At the r²SCAN level, CaYZn (space group I4mm) shows a mean atomic volume of 28.3 Å³ per atom.
At the Stillinger-Weber (force field) level, HgZn3STe3 (space group P3m1) (+0.8% biaxial strain in the (10-10) plane) shows a ΔE vs. the undeformed cell of 0.953 meV per atom and a mean biaxial stress (tension positive) of 0.701 GPa.
According to PET-MAD-S 1.6 (machine-learned potential), rhombohedral Lu₂InSe (space group #166) has a mean atomic volume of 24.4 Å³ per atom.
At the HSE level, Zr3TaC (space group Pm-3m) shows an isotropic Poisson ratio (VRH) of 0.264, a polycrystalline longitudinal elastic wave velocity v_l of 5.762 km s⁻¹, a polycrystalline transverse sound velocity of 3.264 km s⁻¹ and a Debye temperature from elastic wave velocities of 407.1 K.
At the HSE level, rhombohedral LaHfAs₂ (space group #166) shows a density of states within about 0.2 eV of the Fermi energy of 0.336 states/eV per atom and a Fermi velocity averaged over the Fermi surface of 7.247 10⁵ m/s.
According to GFN1-xTB (tight binding), trigonal Zr₃S₂Se₄ (space group #164) (under biaxial strain of +2% in the (0001) plane) (remark: doubtful: it relaxed to a cell whose proportions differ from the given one's by over 8%) has a ΔE vs. the undeformed cell of 5.552 meV per atom and a mean biaxial stress (tension positive) of 1.824 GPa.
According to PET-MAD-S 1.6 (machine-learned potential), tetragonal Ag₂LuGaSe₄ (space group #82) has an elastic stiffness c44 of 13.48 GPa, an isotropic Poisson ratio (VRH) of 0.401, a polycrystalline longitudinal elastic wave velocity v_l of 3.272 km s⁻¹, a polycrystalline transverse sound velocity of 1.328 km s⁻¹ and a Debye temperature from elastic wave velocities of 149.4 K.
At the PBEsol+DMFT level, rhombohedral LaAuPd₂ (space group #160) shows a computed E_gap of 0.00 eV.
According to LAK, tetragonal Mg₃Sc₂Rh (space group #123) has a mean atomic volume of 21.2 Å³ per atom.
At the optB88-vdW level, Ta4Pt (space group C2/m) shows a density of states within about 0.4 eV of the Fermi energy of 0.861 states/eV per atom.
At the r²SCAN level, tetragonal K₂Cd₂F₄BrCl (space group #107) (remark: doubtful) shows a direction-averaged hole mass m_h (harmonic mean) of 2.590 m₀.
According to SevenNet-l3i5 (machine-learned potential), NbCoNiAl (space group F-43m) (at 1.5 GPa) (remark: without LO-TO splitting) has a highest Γ-point phonon frequency of 242 cm⁻¹.
At the GGA-PBEsol level, monoclinic In₂CuGa₃O₆ (space group #12) (under biaxial strain of +1.5% in the (001) plane) shows a density of states within about 0.4 eV of the Fermi energy of 0.212 states/eV per atom, a ΔE vs. the undeformed cell of 4.727 meV per atom and a mean biaxial stress (tension positive) of 4.070 GPa.
According to rSCAN, In3GaSb2 (space group P-3m1) has a mean atomic volume of 26.1 Å³ per atom.
At the r²SCAN level, rutile SnO2 (space group P42/mnm) (+2.4% biaxial strain in the (110) plane) shows a lattice constant a of 4.797 angstrom, a c-axis length of 3.277 angstrom, a ρ_calc of 6.641 g/cm³, an average distance from each atom to its closest neighbor of 2.077 angstrom, a minimum first-shell coordination distance d_min of Sn of 2.051 angstrom and a distance from Sn to its farthest first-shell neighbor of 2.114 angstrom. Measurements on unstrained SnO2 (rutile type, P42/mnm) find a = 4.72, c = 3.16 Å. Measurements on unstrained SnO2 (tetragonal, P42/mnm) find a density of 7 g/cm³.
At the optB88-vdW level, HfZrTi2Si2 (space group Cm) (remark: doubtful: it includes the strain energy of another functional's geometry) shows a heat of formation of -0.64 eV/atom.
At the PET-MAD-S 1.6 (machine-learned potential) level, Sn3SeS2 (space group C2/m) shows a mean atomic volume of 25.6 Å³ per atom.
According to PET-OMAD-S (machine-learned potential), Hf2CdC (space group R3m) has a heat of formation of -0.61 eV/atom.
At the HSE06+BSE level, orthorhombic MgNiO₂ (space group #47) (-1.5% uniaxial deformation along [001]) shows an E_B of the lowest-lying direct exciton of 3.462 eV.
At the GGA-PBEsol level, rhombohedral Na₂LiAu₃C₆ (space group #155) shows an electron band mass of 0.29 m₀.
According to DD-r2SCANH, NaLiH4O2BrI (space group Pm) has a computed lowest direct bandgap of 6.589 eV.
At the PET-OMat-S+D3(BJ) (machine-learned potential) level, Nowotny–Juza lithium zinc nitride (+1% uniaxial deformation along [111]) (remark: without LO-TO splitting) shows a highest Γ-point phonon frequency of 484 cm⁻¹.
At the PBEsol+SOC level, Cu2CoGeSe4 (space group I-42m) shows a net magnetic moment μ of 0.00 μ_B/atom.
At the r²SCAN level, orthorhombic copper germanium selenide (space group #44) (under biaxial strain of -1% in the (010) plane) shows a mean atomic volume of 21.3 Å³ per atom. Experimentally, unstrained Cu2GeSe3 (Cc) has a volume of 21.48 Å³/atom (293 K, diffraction).
According to HISS, full-Heusler FeCo₂Ge has a computed E_gap of 0.00 eV.
At the HSE level, Be3N2 (space group P63/mmc) (+2.4% biaxial strain in the (0001) plane) shows a computed E_gap of 4.74 eV. In experiments on Be3N2 (Ia-3), the band gap is 3.8 eV (film, ellipsometry).
According to r2SCAN+SOC, orthorhombic V₅Mo₃ (space group #65) has a density of states within about 0.2 eV of the Fermi energy of 1.056 states/eV per atom.
At the PBEsol+DMFT level, trigonal ZrTi (space group #164) (2/2 superlattice) shows a largest lasting magnetic moment of any d shell in the paramagnetic regime of 0.123 μB, a largest instantaneous d-shell magnetic moment of 1.661 μB and a quasiparticle mass enhancement of 1.102.
According to r²SCAN, rhombohedral Ag₃AuS₂ (space group #155) has a lattice constant a of 7.597 angstrom, a c-axis length of 8.550 angstrom, a ρ_calc of 6.816 g/cm³ and an average distance from each atom to its closest neighbor of 2.347 angstrom. In experiments on Ag3AuS2 (uytenbogaardtite, R-3c), the density is 8.3 g/cm³.
According to LDA, monoclinic ZrSeS (space group #10) has a mean atomic volume of 22.4 Å³ per atom.
According to HSE, TiCo3B (space group Pm-3m) has a bulk elastic modulus of 252 GPa.
At the HSE level, tetragonal Pb₂SeTe (space group #129) (under biaxial strain of +1.6% in the (001) plane) shows a mean atomic volume of 33.0 Å³ per atom.